DFT results

When a La dopant on a Sr site (9-fold site) in SrGe2 (strontium digermanide) (Pnma, orthorhombic) (1 in 8) is calculated with DFT-LDA (remark: doubtful: it includes the strain energy of another functional's geometry), the substitution energy E_sub is -0.18 eV.
When a Sb dopant on a Ti site in Se4TiZr (P2/m, monoclinic) (1 in 4) is calculated with rVV10, the DOS within ~0.4 eV of EF is 0.305 states/eV per atom.
When a 2D form of Cl6Cu2Mo (R-3, rhombohedral) (1 layer) is calculated with PET-OMat-S (machine-learned potential) (remark: doubtful: it includes the strain energy of another functional's geometry), the E_f is -0.85 eV/atom.
When a neutral He interstitial in Sc6ReO12 (R-3) (38-atom cell) is calculated with HSE, the largest displacement of a host atom is 0.077 Å.
We ran GGA-PBEsol on Cd3O8Zn (R-3, rhombohedral) and found that its static dielectric constant ε0 is 10.6.
When a neutral Mg antisite on the Pt site (next to 4 Mo and 8 Pt) in MgMoPt6 (P4/mmm, tetragonal) (32-atom cell) is calculated with DFT-LDA, the DOS within ~0.4 eV of EF is 0.600 states/eV per atom.
When the (100) surface of TiIr2Ga (I4/mmm) (4.1 Å film) is calculated with HSE (remark: doubtful: it includes the strain energy of another functional's geometry), the specific surface energy is 2.57 J/m².
When Mn2NiPdSb2 (R3m, rhombohedral) (under +2% of biaxial strain in the (0001) plane ({111} on the underlying cubic axes)) is calculated with rSCAN, the DOS within ~0.4 eV of EF is 0.304 states/eV per atom, the spin polarization P close to the Fermi level is 40.62 % and the largest single-site spin moment (m_max) is 4.056 μB.
When a neutral Au antisite on the Si site in AuSiV6 (Pm-3, cubic) (32-atom cell, from the pure elements) is calculated with MACE-MPA-0 (machine-learned potential), the E_f is 1.46 eV.
When a Hf dopant on a Ti site (site 1 of 3) in Ge2Pt5Si3Ti5 (Imm2, orthorhombic) (10% Hf) is calculated with HSE, the calculated largest eigenvalue gap in the neighborhood of the Fermi level is 1.700 eV and the calculated energy separation between the highest filled and lowest empty states is 1.700 eV.
We ran r2SCAN+SOC on a (100)-oriented Pt5Sn surface (Cmmm, orthorhombic) (10.0 Å film) and found that its DOS within ~0.2 eV of EF is 0.754 states/eV per atom.
When the (010) surface of Pb2SeTe (C2/m) (17.8 Å film) is calculated with r2SCAN+rVV10, the calculated VBM–CBM gap is 1.04 eV. Experimentally, bulk PbSe0.5Te0.5 (alloy, Fm-3m) has a band gap of 0.3 eV (300 K, optical gap).
We ran GGA-PBEsol on a (110)-oriented AlCr surface (Imma, orthorhombic) (11.0 Å film) (remark: doubtful) and found that its vacuum work function is 4.25 eV.
We ran BEEF-vdW on a neutral missing Fe atom in FeGe2NaO6 (C2/c, monoclinic) (40-atom cell, from the pure elements) (remark: not the ground state; doubtful: it includes the strain energy of another functional's geometry) and found that its E_f is 4.89 eV.
When NbPd8Ti2 (C2/m, monoclinic) is calculated with r²SCAN, the atomic volume is 15.2 Å^3/atom.
We ran HSEsol on a (100)-oriented AlMo surface (P4/nmm, tetragonal) (9.6 Å film) and found that its DOS within ~0.2 eV of EF is 0.493 states/eV per atom.
When a (100)-oriented D022 niobium trialuminide surface (I4/mmm, tetragonal) (3.8 Å film) is calculated with GGA-PBEsol, the vacuum work function is 4.18 eV.
We ran DFT-LDA on a neutral missing Si atom (site 1 of 2) in Cu2Si (P-62m, hexagonal) (27-atom cell) and found that its DOS within ~0.4 eV of EF is 0.266 states/eV per atom.
We ran HSE on a (110)-oriented Al2CuPtRu2 surface (P4/mmm, tetragonal) (8.5 Å film) and found that its calculated VBM–CBM gap is 0.00 eV.
We ran v2-sregTM on the (001) surface of SrCaAg3 (Cmcm) (9.3 Å film) and found that its vacuum work function is 3.29 eV.
We ran GGA-PBEsol on InTe4Tl7 (P3m1, trigonal) and found that its ΔH_mix relative to In2Te (P-3m1) and Tl2Te (P-3m1) is 0.041 meV atom⁻¹.
When a Zr dopant on a Ti site in C2O6Ti (P21/c, monoclinic) (1 in 4) is calculated with DD-RSH-CAM, the calculated largest eigenvalue gap in the neighborhood of the Fermi level is 5.582 eV and the calculated energy separation between the highest filled and lowest empty states is 5.582 eV.
When PdSb5Ti10 (C2, monoclinic) is calculated with DFT-LDA, the DOS within ~0.4 eV of EF is 1.028 states/eV per atom.
We ran optB88-vdW on a neutral W antisite on the Te site in 2H-tungsten(IV) telluride (24-atom cell, Te-rich) (remark: doubtful: it includes the strain energy of another functional's geometry) and found that its E_f is 4.25 eV.
When L11 CuPt (R-3m, rhombohedral) is calculated with SG4, the DOS within ~0.4 eV of EF is 0.541 states/eV per atom.
When CuRh3 (I4/mmm, tetragonal) is calculated with HSE, the DOS within ~0.4 eV of EF is 0.739 states/eV per atom.
We ran HSE on NaCl-type plutonium bismuthide (remark: not the ground state) and found that its DOS within ~0.4 eV of EF is 1.399 states/eV per atom, its spin polarization P close to the Fermi level is 80.18 % and its largest single-site spin moment (m_max) is 5.121 μB. Measurements on it find an ordered moment of 0.5 μB (for Pu).
When CuSn2 (Fm-3m, cubic) is calculated with SOGGA (remark: doubtful), the DOS within ~0.4 eV of EF is 0.498 states/eV per atom.
When a neutral missing Rh atom (site 1 of 2) in PtRh3 (I4/mmm, tetragonal) (32-atom cell) is calculated with r²SCAN, the DOS within ~0.4 eV of EF is 1.466 states/eV per atom.
When Ga2GeSn3Y4 (Cm, monoclinic) is calculated with r²SCAN, the average distance from Ge to its 9 nearest neighbors is 3.009 Å and the average distance from Sn to its 9 nearest neighbors is 3.074 Å.
When a (001)-oriented MgS3Y2 surface (I4/mmm, tetragonal) (8.2 Å film) is calculated with vdW-DF3-opt2 (remark: doubtful: it includes the strain energy of another functional's geometry), the specific surface energy is 1.12 J/m².
When a neutral missing Al atom in Al2FeZr6 (P-62m, hexagonal) (27-atom cell) is calculated with revTPSS, the DOS within ~0.4 eV of EF is 1.163 states/eV per atom.